Calculated properties

Experimentally, MgWO4 (P2/c) has a formation enthalpy of -1533.9 kJ/mol, or -2.6496 eV/atom (monoclinic, 298 K). We ran DFT-HSE06 on monoclinic magnesium wolframate and found that its enthalpy of formation is -2.45 eV per atom. When the Nb-Cr-Ga compound Nb$_{18}$CrGa$_{11}$ (#5) is calculated with DFT-PBEsol, the enthalpy of formation is -0.32 eV per atom. When K$_2$AsP$_2$ (#69) is calculated with optB86b-vdW, the enthalpy of formation is -0.46 eV per atom. We ran DFT-PBEsol on Sc$_8$As$_4$S$_3$ (#12) and found that its enthalpy of formation is -1.56 eV per atom. When Y2GaS (Cmcm) is calculated with DFT-r2SCAN, the enthalpy of formation is -1.54 eV per atom. When the Ca-Ni-Zn-Al compound CaNi$_3$ZnAl (#187) is calculated with DFT-r2SCAN, the enthalpy of formation is -0.35 eV per atom. We ran DFT-r2SCAN on the ruthenium niobium oxide RuNbO$_4$ (#65) and found that its enthalpy of formation is -2.04 eV per atom. When the Y-Rh-Ga compound Y$_3$RhGa$_3$ (#63) is calculated with DFT-r2SCAN, the enthalpy of formation is -0.77 eV per atom. When the barium vanadium nitride Ba$_2$VN$_3$ (#64) is calculated with DFT-r2SCAN, the enthalpy of formation is -1.30 eV per atom. When ordered Mg$_{1.5}$Cd$_{1.5}$Rh (#160) is calculated with DFT-r2SCAN, the enthalpy of formation is -0.25 eV per atom. We ran HSE06+D3 on AlSiTe (R-3m) and found that its enthalpy of formation is -0.26 eV per atom. Experimentally, YAs (Fm-3m) has a formation enthalpy of -324 kJ/mol (298 K, thermochemical tables). When YAs (yttrium monoarsenide) (#216) is calculated with r²SCAN+rVV10, the enthalpy of formation is -1.23 eV per atom. We ran DFT-r2SCAN on ordered Mg$_{0.5}$Zn$_{0.5}$Te$_{0.5}$Se$_{0.5}$ (#160) and found that its enthalpy of formation is -0.99 eV per atom. Experiment gives LuSn3 (Pm-3m) a formation enthalpy of -156.5 kJ/mol, or -0.4055 eV/atom (e.m.f.). We ran DFT-r2SCAN on the Lu-Sn compound LuSn$_3$ (#63) and found that its enthalpy of formation is -0.36 eV per atom. We ran DFT-r2SCAN on C2Mn2Y (Fddd) and found that its enthalpy of formation is -0.23 eV per atom. We ran DFT (LDA) on Ti2Si (I4/mcm) and found that its enthalpy of formation is -0.72 eV per atom. When the yttrium scandium molybdenum oxide Y$_8$Sc$_7$MoO$_{24}$ (#2) is calculated with r²SCAN0, the enthalpy of formation is -3.80 eV per atom. We ran r²SCAN+rVV10 on the La-Ir-Au compound La$_5$IrAu$_2$ (#55) and found that its enthalpy of formation is -0.69 eV per atom. When the Tb-Ag-Al compound TbAgAl$_2$ (#63) is calculated with DFT-r2SCAN, the enthalpy of formation is -0.44 eV per atom. We ran DFT-r2SCAN on Sc$_6$Te$_2$Se (#12) and found that its enthalpy of formation is -1.00 eV per atom. We ran DFT-r2SCAN on Mg5Te3Se2 (I-4m2) and found that its enthalpy of formation is -1.21 eV per atom. In the lab, KNO3 (Pnma) shows a formation enthalpy of -494.5 kJ/mol (298.15 K, National Bureau of Standards evaluation of thermochemical measurements). We ran r²SCAN+rVV10 on α-KNO3 (Pnma) and found that its enthalpy of formation is -1.11 eV per atom. When MgO8P2Ti (Pmc2_1) is calculated with r²SCAN+U, the enthalpy of formation is -2.84 eV per atom. When ordered K$_{1.5}$Na$_{0.5}$Se (#72) is calculated with r²SCAN+rVV10, the enthalpy of formation is -1.26 eV per atom.